When tetragonal MnCaSe3 (I4/m) (+1.5% biaxial strain in the (110) plane) is calculated with PBE (remark: not the ground state; doubtful: the cells may differ in a second way, such as a distortion that only some of them made, so their differences needn't come from the stated change), the volume is 22.9 A^3/atom.

We ran PBEsol on AuInMn3O8 (Cm) and found that its enthalpy of formation is -1.43 eV atom⁻¹.

When monoclinic Sn5MgO6 (Cm) (+0.8% uniaxial strain along [010]) is calculated with r2SCAN, the volume is 17.5 A^3/atom.

We ran vdW-DF-C09 on hexagonal HfWS2Te2 (P-6m2) (-3% biaxial strain in the (0001) plane, other dimensions held) and found that its near-Fermi-level density of states (DOS, window half-width ≈ 0.2 eV) is 0.534 states/eV per atom.

We ran PBEsol on 2H-AgNiO2 (P63/mmc) and found that its lattice parameter along the a axis is 2.903 Å, its lattice parameter c is 12.16 Å, its ρ is 7.429 g cm⁻³ and its average nearest-neighbor distance ⟨dNN⟩ is 1.969 Å. In the lab, it shows a = 2.939, c = 12.25 Å (300 K, neutron powder diffraction).

When orthorhombic NiPdFeMn (Pmmm) is calculated with PET-OMat-S (machine-learned potential) (remark: without LO-TO splitting), the maximum zone-center phonon frequency (no LO-TO splitting) is 263 cm⁻¹.

We ran PBE0@PBE on chalcopyrite AlAgSe2 (-3% biaxial strain in the (100) plane) and found that its calculated min. direct gap is 2.836 eV. Experiment gives unstrained AlAgSe2 (I-42d) a band gap of 2.55 eV.

We ran PBEsol on Au3In5Sn3Sb (Amm2) and found that its volume is 25.5 A^3/atom.